DFT results

Q: What does MS2 give for hcp Cd?
A: The volume is 21 Å^3/atom.
Measurements on it find a volume of 21.59 Å³/atom (diffraction).

Q: What does optB86b-vdW give for BaFe2Se3 (No. 62)?
A: The volume is 23 Å^3/atom.
Experiment gives BaFe2Se3 (Pnma) a volume of 24.50 Å³/atom (5 K, diffraction).

Q: What does PET-OMat (a learned potential that was trained on PBE), at its own relaxed structure and not DFT's give for IrO2 (P42/mnm)?
A: The volume is 11 Å^3/atom.
Experiment gives it a volume of 10.68 Å³/atom (diffraction).

Q: What does revTPSS give for NaClO3 (No. 198)?
A: The volume is 15 Å^3/atom.
In the lab, it shows a volume of 14.18 Å³/atom (diffraction).

Task: estimate the r²SCAN+D3 result for CuSiO3·H2O (No. 148).
Answer: volume 10 Å^3/atom
As measured, it has a volume of 9.99 Å³/atom (diffraction).

Q: What does RPBE give for KOH (No. 14)?
A: The volume is 20 Å^3/atom.
Measurements on it find a volume of 14.04 Å³/atom (diffraction).

Q: What does rev-vdW-DF2 give for B2 RuGa?
A: The volume is 14 Å^3/atom.
Experiment gives it a volume of 13.64 Å³/atom (diffraction).

Q: What does vdW-DF2 give for antiferroelectric orthorhombic NaNbO3 (No. 57)?
A: The volume is 13 Å^3/atom.
Experimentally, it has a volume of 11.89 Å³/atom (diffraction).

Q: What does DFT (PBEsol) give for LaIr3 (No. 166)?
A: The volume is 18 Å^3/atom.

Q: What does RPBE give for BaMn2As2 (No. 139)?
A: The volume is 24 Å^3/atom.

Task: estimate the r²SCAN+D3 result for Ba3Ta2Se9 (No. 14).
Answer: volume 28 Å^3/atom
When it is measured, the volume is 28.37 Å³/atom (273 K, diffraction).

Task: estimate the revPBE+D3 result for cubic Heusler Ni2MnGa.
Answer: volume 12 Å^3/atom

Task: estimate the DFT (PBE) result for scheelite SrWO4 (I41/a).
Answer: volume 15 Å^3/atom

Task: estimate the HSE06+D3 result for WAl4 (Cm).
Answer: volume 15 Å^3/atom

Q: What does r2SCAN meta-GGA give for SrBi2Nb2O9 (Cmc21)?
A: The volume is 14 Å^3/atom.
As measured, it has a volume of 13.53 Å³/atom (diffraction).

Task: estimate the HSE06 hybrid DFT result for HfAu (No. 129).
Answer: volume 19 Å^3/atom